vdW-DF-cx run on alpha-ThC2 in C2/c finished: formation energy = -0.32 eV/atom; vs lab value: formation enthalpy -117.2 kJ/mol (monoclinic, 298 K)
RPA run on Sm-Rh compound SmRh2 in Fd-3m, geometry: r2SCAN finished: formation energy = -0.71 eV/atom; vs lab value: formation enthalpy -196.5 kJ/mol (direct synthesis calorimetry at 1273 K)